First-principles data

TiSiN2O (Cc, #9) | mBJ | hole effective mass m_h* harmonically averaged over directions: 2.672 m_0
BaLiAs (P4/nmm, #129) | PBEsol | mean atomic volume: 25.4 Å³/atom
Ga2Li2S3Se (C2, #5) | r2SCAN | hole effective mass m_h* harmonically averaged over directions: 0.605 m_0
Ga2PtHf (Cmcm, #63) | r2SCAN | density ρ: 12.86 g cm⁻³ | average nearest-neighbor distance: 2.587 Å | a: 4.212 Å | lattice parameter b: 9.797 Å | c-axis lattice parameter: 6.419 Å | mean interatomic distance between hafnium and its 17 nearest neighbouring atoms: 3.138 Å
InHf2C MAX phase, at p = 4 GPa | r2SCAN | intrinsic resistivity at 300 K: 11.8 uOhm cm [expt.: InHf2C (P63/mmc) at ambient pressure: resistivity 20 μΩ cm (polycrystal, 295 K)]
PtNb (Pmma, #51) | HSE06 (remark: without LO-TO splitting) | highest phonon wavenumber at q = 0 (without LO–TO splitting): 210 1/cm
Sr5MgO6 (C2/m), +2% biaxial strain in the (100) plane | LDA | mean atomic volume: 15.6 Å³/atom
stannite ZnCu2GeSe4 (I-42m, #121) | r2SCAN+rVV10 (remark: doubtful: the gap is so narrow that the bands may be crossed or inverted) | calculated energy gap: 0.11 eV [expt.: ZnCu2GeSe4 (tetragonal): band gap 1.63 eV]
Ag3Na2KSbP (R3m, #160) | HSE06 | calculated smallest valence-to-conduction band gap at the same k-point: 1.285 eV | hole effective mass m_h* harmonically averaged over directions: 0.358 m_0
Ca4Sr2TeSe5 (C2, #5) | DD-r2SCANH | calculated energy gap: 3.48 eV
PdNi2Al (P4/mmm), at 7.5 GPa | PBEsol+DMFT | highest long-lived on-site d-electron moment in the paramagnetic (PM) phase: 0.208 μ_B | maximum instantaneous local moment of a d shell: 1.001 μ_B | quasiparticle mass renormalization: 1.764
Au5Ta (C2/m, #12), at p = 9 GPa | r2SCAN | a: 12.19 Å | lattice parameter b: 2.842 Å | c-axis lattice parameter: 5.991 Å | density ρ: 19.25 g cm⁻³ | average nearest-neighbor distance: 2.814 Å | minimum first-shell coordination distance d_min of Au: 2.800 Å
Ga2In2PSb3 (P3m1, #156), uniaxial [0001] strain of +1.6% | r2SCAN+rVV10 | strain energy per atom: 2.472 meV/atom | axial stress under uniaxial loading (tensile positive): 1.678 GPa
titanite-type CaSi2O5 (C2/c, #15) | HSE06 | calculated energy gap: 6.96 eV
WRbCs2F6 (Fm-3m, #225) | PBEsol | formation energy from the elements: -2.35 eV atom⁻¹
Cd4SSeTe2 (Amm2, #38) | r2SCAN | formation energy from the elements: -0.65 eV atom⁻¹
TiAl2 (P6222), on the lattice of TiSi2 | rSCAN | calculated energy gap: 0.00 eV
ZrCaO3 (R-3, #148) | PBEsol (remark: without LO-TO splitting) | highest phonon wavenumber at q = 0 (without LO–TO splitting): 645 1/cm
Ti6CSb (R-3, #148) | r2SCAN | a: 8.005 Å | c-axis lattice parameter: 7.021 Å | density ρ: 5.382 g cm⁻³ | average nearest-neighbor distance: 2.186 Å
PtCaSiGe2 (I4mm, #107) | LDA (remark: doubtful: it includes the strain energy of another functional's geometry) | formation energy from the elements: -0.64 eV atom⁻¹
ZrSi2-type HfSi2 | HSE12 | wavenumber of the lowest-lying optical phonon at the Brillouin zone centre (negative if imaginary): 112.0 1/cm
NdHI2 (P6_3/mmc, #194) | HSE06+D3(BJ) | hole effective mass m_h* harmonically averaged over directions: 3.480 m_0 | maximum atom-resolved spin moment: 2.922 μ_B
Al5P4Sb (R3m) | HISS | calculated energy gap: 0.77 eV
CaO (P6_3/mmc, #194), +1.5% (0001) biaxial strain | r2SCAN+D4 | mean atomic volume: 14.0 Å³/atom [expt.: unstrained CaO (Fm-3m): volume 13.91 Å³/atom (diffraction)]
Cs2GeF4Br2 (I4/mmm, #139) | HSE06 | calculated energy gap: 5.37 eV
Ga3CuY2 (Cm, #8) | HSE06 | calculated energy gap: 0.00 eV
PbSnRh10 (C2/m, #12), +2% axial strain along [100] at fixed cross-section | PET-OMat-S (machine-learned potential) | wavenumber of the lowest-lying optical phonon at the Brillouin zone centre (negative if imaginary): 69.75 1/cm
Pd5NiGeSi2 (Amm2, #38) | MACE-MPA-0 (machine-learned potential) (remark: without LO-TO splitting) | highest phonon wavenumber at q = 0 (without LO–TO splitting): 365 1/cm
SnCaSSe (Pmm2, #25) | LDA | modulus of rigidity (Hill average): 30.14 GPa | polycrystalline Young's modulus (Hill): 76.47 GPa | polycrystalline Poisson's ratio ν (Hill average): 0.269 | isotropic aggregate V_P: 4.500 km/s | speed of sound (shear waves, polycrystal): 2.530 km/s | θ_D from elastic constants: 291.4 K
Zn3Cd2MgSe6 (Cm, #8) | HSE06 | calculated energy gap: 2.01 eV
CaGe (Cmcm, #63), +3% (001) biaxial strain | LDA | mean atomic volume: 24.6 Å³/atom
Sr5EuMg2Ag4 (I4/mmm) | PBEsol (remark: without LO-TO splitting) | highest phonon wavenumber at q = 0 (without LO–TO splitting): 168 1/cm